DFT results

DSH+SOC gives a Sn dopant on a Pb site (4-fold site) in Pb7F12Br2 (space group P-6) (1-in-14 replacement) a computed widest band gap in the vicinity of the Fermi level of 5.220 eV and a computed energy separation between the highest filled and lowest empty states of 5.220 eV.
LDA predicts that a neutral Al vacancy (site 7 of 7) in InAl7P5As3 (space group Cm) (32-atom cell) has a total spin magnetic moment of the cell of 0.998 Bohr magnetons.
SevenNet-0 (machine-learned potential) predicts that Ir2Ni2Cu2AlGa5 (space group I4mm) (remark: doubtful: it relaxed to a cell whose proportions differ from the given one's by over 8%) has a volume of 13.6 Å^3/atom.
GGA-PBEsol predicts that a neutral Al antisite on the Au site (5-fold site) in SrAu2Al2 (space group P4/nmm) (40-atom supercell) has a density of electronic states g(E) within roughly 0.4 eV on either side of the Fermi level of 0.448 states/eV per atom.
AM05 predicts that CaYPS (space group R3m) has a computed VBM–CBM gap of 0.51 eV.
PET-OMat-S (machine-learned potential) predicts that Zn3Al2Te6 (space group R3) has an enthalpy of formation of -0.46 eV/atom.
r2SCAN+D3(BJ) gives Ba8As4SeS (space group F-43m) a conduction-band effective mass of 0.43 m0.
LDA gives a Pd dopant on a Co site (site 1 of 5) in IrCo9 (space group P-6m2) (11.1% Pd-doped) a density of electronic states g(E) within roughly 0.4 eV on either side of the Fermi level of 1.144 states/eV per atom, a DOS spin polarization near EF of -25.66 %, a total spin magnetic moment of the cell of 12.76 Bohr magnetons and a max. atomic spin moment ms of 1.714 Bohr magnetons.
GGA-PBEsol gives DyCuAs2 (space group P4/nmm) a max. atomic spin moment ms of 4.695 Bohr magnetons. In the lab, it shows an ordered moment of 10 μB (for Dy, give or take 1, at 2.5 K, by neutron diffraction, on a polycrystal).
GGA-PBEsol predicts that Zr3Al2 (100) (space group P42/mnm) (t_film = 15.2 Å) has an E_vac − EF of 3.66 eV.
HSE gives KGaH2 (space group Cmcm) a computed VBM–CBM gap of 1.85 eV.
r²SCAN predicts that TaPt (001) (space group Pmma) (t_film = 10.0 Å) has a density of electronic states g(E) within roughly 0.2 eV on either side of the Fermi level of 0.865 states/eV per atom.
MACE-MPA-0 (machine-learned potential) predicts that LaRhGeO (101) (space group P4/nmm) (t_film = 11.1 Å) has a surface formation energy of 1.27 J/m^2.
MS-PBEl predicts that a P dopant on a S site (site 6 of 8) in ordered Cd0.125Zn0.875S (space group Pm) (1-in-16 replacement) (remark: doubtful) has a total spin magnetic moment of the cell of 0.333 Bohr magnetons and a max. atomic spin moment ms of 0.093 Bohr magnetons.
HSE gives Mg2Zn3Se2Te3 (space group R3m) an enthalpy of formation of -0.89 eV/atom.
revPBE0 gives HgCrF6 (space group R-3) (remark: doubtful) a computed widest band gap in the vicinity of the Fermi level of 3.692 eV.
HSE gives Y5Sn3 (101) (space group I4/mcm) (t_film = 8.1 Å) (remark: doubtful: it includes the strain energy of another functional's geometry) a surface formation energy of 0.98 J/m^2.
MS0 gives Y2SiSe (space group I41/amd) a density of electronic states g(E) within roughly 0.2 eV on either side of the Fermi level of 0.124 states/eV per atom.
GGA-PBEsol predicts that Mg4GaSn (101) (space group P4/mmm) (t_film = 11.4 Å) has a surface formation energy of 0.62 J/m^2.
HSE gives InAlO3 (100) (space group Pnma) (t_film = 5.2 Å) a mean nearest-neighbour distance of 1.889 Å, a slab thickness between the outermost nuclei of 4.421 Å and a shortest interatomic distance d_min of 1.817 Å.
TM predicts that Mo3Ru5 (space group P-6m2) has a density of electronic states g(E) within roughly 0.4 eV on either side of the Fermi level of 0.957 states/eV per atom.
r2SCAN+rVV10 predicts that a neutral interstitial N atom in MnIr2Co (space group P4/mmm) (vs. pure elements, 32 atoms/cell) (remark: doubtful) has a defect formation energy of 0.17 eV.
MACE-MPA-0 (machine-learned potential) predicts that Y2ScGa6 (space group P6/mmm) has an enthalpy of formation of -0.61 eV/atom.
LDA predicts that a neutral P antisite on the In site (site 1 of 4) in ordered In0.5Ga0.5P (space group R3m) (48-atom supercell) (remark: doubtful) has a total spin magnetic moment of the cell of 0.125 Bohr magnetons and a max. atomic spin moment ms of 0.069 Bohr magnetons.
r2SCAN+SOC gives a neutral Nb monovacancy (site 3 of 3) in Nb5WC2N4 (space group Imm2) (24-atom supercell) a density of electronic states g(E) within roughly 0.4 eV on either side of the Fermi level of 0.349 states/eV per atom.
HSE gives Cd6S2SeTe3 (space group P3m1) a computed widest band gap in the vicinity of the Fermi level of 0.944 eV and a computed energy separation between the highest filled and lowest empty states of 0.944 eV.
r²SCAN gives TiNbWAl (110) (space group F-43m) (t_film = 6.7 Å) a density of electronic states g(E) within roughly 0.2 eV on either side of the Fermi level of 0.703 states/eV per atom.
GGA-PBEsol gives TaV2Ge2 (space group P4/mbm) a volume of 14.5 Å^3/atom.
AM05 predicts that Ni3Si4 (space group C2/m) (remark: doubtful: it includes the strain energy of another functional's geometry) has an enthalpy of formation of -0.50 eV/atom.
vdW-DF2 gives a thin film exposing the (100) face of SrPd2InSn (thickness ≈ 9 Å, indices referred to the ordered cell, Si substituted for the outermost Sn) a density of electronic states g(E) within roughly 0.2 eV on either side of the Fermi level of 0.610 states/eV per atom.
AM05 gives an O dopant on a F site in Fr2NaTlF6 (space group Fm-3m) (16.7% O-doped) a total spin magnetic moment of the cell of 1 Bohr magnetons and a max. atomic spin moment ms of 0.767 Bohr magnetons.
r2SCAN+D3(BJ) gives a neutral Sn antisite on the Hf site in HfZr2SnSe8 (space group P-3m1) (48-atom supercell) a mean outward NN displacement Δr around the defect of 0.043 Å and a greatest distance moved by any host atom of 0.043 Å.